First-principles data

InCuSiTe₄ (space group I-4), Co substituting for Cu, 1 out of 5 / HSE06 (remark: doubtful: the step to a band edge, which was taken from another method's bands, may not hold here) / theoretical width of the largest electronic gap close to EF: 1.392 eV
FeLa₂LiO₆ (space group R-3) / HSE12 (remark: not the ground state) / theoretical width of the largest electronic gap close to EF: 2.947 eV / theoretical HOMO-LUMO energy gap ΔEHL: 2.947 eV / maximum site-projected spin moment: 2.816 μ_B
bismuth orthoborate (space group P2₁/c) / HSE12s / theoretical width of the largest electronic gap close to EF: 4.497 eV / theoretical HOMO-LUMO energy gap ΔEHL: 4.497 eV
orthorhombic tin monosulfide (space group Pnma), Ni substituting for Sn, 1 out of 16 / r2SCAN / theoretical width of the largest electronic gap close to EF: 0.533 eV / theoretical HOMO-LUMO energy gap ΔEHL: 0.333 eV; vs experimental value: undoped SnS (Pnma): band gap 1.1 eV
V₂Sr₃AsO₇ (space group Cm), pair in the close arrangement / PBEsol / theoretical width of the largest electronic gap close to EF: 0.698 eV / theoretical HOMO-LUMO energy gap ΔEHL: 0.449 eV
ScAg2CoF7 (space group Imma), Ti substituting for Sc, 1 in 4 / HSE06 (remark: not the ground state; doubtful) / theoretical width of the largest electronic gap close to EF: 1.696 eV / theoretical HOMO-LUMO energy gap ΔEHL: 1.696 eV
Ga2PAs (space group Pmc21) / DD-RSH-CAM+SOC / theoretical width of the largest electronic gap close to EF: 1.808 eV / theoretical HOMO-LUMO energy gap ΔEHL: 1.808 eV; vs experimental value: Ga2PAs (alloy, F-43m): band gap 2.0 eV (300 K)
anti-PbCl2-type cesium sulfide, neutral Kr interstitial defect, 48-atom host supercell / r2SCAN / theoretical width of the largest electronic gap close to EF: 2.753 eV / theoretical HOMO-LUMO energy gap ΔEHL: 2.753 eV
ordered Mg₀.₃₇₅Zn₀.₆₂₅O (space group R3m), neutral Zn vacancy (site 4 of 5), 48-atom host supercell / r²SCAN0 / theoretical width of the largest electronic gap close to EF: 1.766 eV / theoretical HOMO-LUMO energy gap ΔEHL: 0.034 eV / cell spin magnetic moment: 2 μ_B / maximum site-projected spin moment: 0.726 μ_B
Cu2ZnSiSe2Te2 (space group C2) / HSE06 / theoretical width of the largest electronic gap close to EF: 1.418 eV / theoretical HOMO-LUMO energy gap ΔEHL: 1.418 eV
SnCd₆Si₅P₉As₃ (space group P1), pair in the close arrangement / HISS / theoretical width of the largest electronic gap close to EF: 2.166 eV / theoretical HOMO-LUMO energy gap ΔEHL: 2.166 eV
TiFe₄Si₃ (space group P4/mmm), Sb substituting for Si (site 3 of 3), 1 out of 12 / HSE06 / theoretical width of the largest electronic gap close to EF: 0.867 eV / theoretical HOMO-LUMO energy gap ΔEHL: 0.000 eV
SrZrAs2O8 (space group C2/m), Ge substituting for As, 1 in 6 / HSE06 / theoretical width of the largest electronic gap close to EF: 3.200 eV / theoretical HOMO-LUMO energy gap ΔEHL: 2.510 eV / cell spin magnetic moment: 1 μ_B / maximum site-projected spin moment: 0.789 μ_B
Mn₂K₂RbF₇ (space group I4/mmm) / WC (remark: not the ground state) / theoretical width of the largest electronic gap close to EF: 1.628 eV / theoretical HOMO-LUMO energy gap ΔEHL: 1.628 eV
Y3Sc3In2N8 (space group P2/m) / HSE06 / theoretical width of the largest electronic gap close to EF: 1.821 eV / theoretical HOMO-LUMO energy gap ΔEHL: 1.821 eV
Al₆P₅Sb (space group P3m1), Se substituting for P (site 5 of 5), 1 out of 15 / HSE06 / theoretical width of the largest electronic gap close to EF: 0.520 eV / theoretical HOMO-LUMO energy gap ΔEHL: 0.000 eV
TiGeO₄ (space group I4₁md), neutral Ti vacancy, 48-atom host supercell / DD-r²SCANH (remark: doubtful: the moment doesn't fit the electron count, so bands are partly filled on this k-mesh) / theoretical width of the largest electronic gap close to EF: 1.648 eV / theoretical HOMO-LUMO energy gap ΔEHL: 0.000 eV / cell spin magnetic moment: 2.5 μ_B / maximum site-projected spin moment: 0.757 μ_B
Li2PtF6 (space group P42/mnm), neutral Pt vacancy, 36-atom cell / r2SCAN (remark: doubtful: the cell, or its vacuum, may be too small for this result) / theoretical width of the largest electronic gap close to EF: 1.627 eV
KMnF2Cl2 (space group C2/m), neutral K vacancy, 24-atom cell / HSE06 (remark: not the ground state; doubtful: the run may have ended in a false, metastable or unconverged electronic or spin state) / theoretical width of the largest electronic gap close to EF: 1.616 eV / theoretical HOMO-LUMO energy gap ΔEHL: 0.000 eV
NbGaBa₂O₆ (space group P4/mmm), neutral Ba vacancy, 30-atom host supercell / PBEsol (remark: doubtful: the moment doesn't fit the electron count, so bands are partly filled on this k-mesh) / theoretical width of the largest electronic gap close to EF: 0.969 eV / theoretical HOMO-LUMO energy gap ΔEHL: 0.000 eV
Cd₂MgSe₃ (space group Cm), neutral Cd self-interstitial, 24-atom host supercell / HSE06 / theoretical width of the largest electronic gap close to EF: 1.008 eV / theoretical HOMO-LUMO energy gap ΔEHL: 0.116 eV
GaGeO₃ (space group P-31m), Sn substituting for Ga, with 25% tin / PBEsol+D3 / theoretical width of the largest electronic gap close to EF: 1.413 eV / theoretical HOMO-LUMO energy gap ΔEHL: 0.000 eV
chalcopyrite magnesium silicon phosphide (space group I-42d), Re substituting for Mg, with 6.25% rhenium / HSE06 (remark: doubtful) / theoretical width of the largest electronic gap close to EF: 0.624 eV / theoretical HOMO-LUMO energy gap ΔEHL: 0.624 eV; vs experimental value: undoped MgSiP2 (chalcopyrite, I-42d): band gap 2.03 eV
Sn₂TiO₆ (space group P4₂/mnm), Cl substituting for O (site 2 of 2), 1 out of 24 / HSE06 / theoretical width of the largest electronic gap close to EF: 2.427 eV / theoretical HOMO-LUMO energy gap ΔEHL: 1.073 eV / cell spin magnetic moment: 1 μ_B / maximum site-projected spin moment: 0.751 μ_B
TiHf₃Sr₄O₁₂ (space group P-1) / HSE06 / theoretical width of the largest electronic gap close to EF: 4.297 eV / theoretical HOMO-LUMO energy gap ΔEHL: 4.297 eV
CrBaP₂O₇ (space group P-1) / HSE06 / theoretical width of the largest electronic gap close to EF: 4.356 eV / theoretical HOMO-LUMO energy gap ΔEHL: 4.356 eV / maximum site-projected spin moment: 3.339 μ_B
Pb₃S₂Se (space group C2/c), As substituting for Se, 1 out of 6 / HSE06 / theoretical width of the largest electronic gap close to EF: 0.561 eV / theoretical HOMO-LUMO energy gap ΔEHL: 0.000 eV
ordered Sn₀.₄Si₀.₆ (space group I-4m2), B substituting for Si (site 1 of 3), with 8.33% boron / HSE06 / theoretical width of the largest electronic gap close to EF: 0.289 eV / theoretical HOMO-LUMO energy gap ΔEHL: 0.000 eV
ZnCd₃SSe₃ (space group Amm2), neutral Se vacancy (next to 2 Cd and 2 Zn), 32-atom host supercell / r2SCAN / theoretical width of the largest electronic gap close to EF: 1.358 eV / theoretical HOMO-LUMO energy gap ΔEHL: 1.358 eV
Cd₃S₂Te (space group P6₃mc), In substituting for Cd (next to 1 S and 3 Te), 1 out of 18 / HSE06 / theoretical width of the largest electronic gap close to EF: 0.440 eV / theoretical HOMO-LUMO energy gap ΔEHL: 0.000 eV
CsGeO6I (space group P312), neutral O vacancy, 27-atom cell / revPBE0 / theoretical width of the largest electronic gap close to EF: 4.566 eV / theoretical HOMO-LUMO energy gap ΔEHL: 4.566 eV
MgPb3S4 (space group R-3m) / r²SCAN0 / theoretical width of the largest electronic gap close to EF: 1.595 eV / theoretical HOMO-LUMO energy gap ΔEHL: 1.595 eV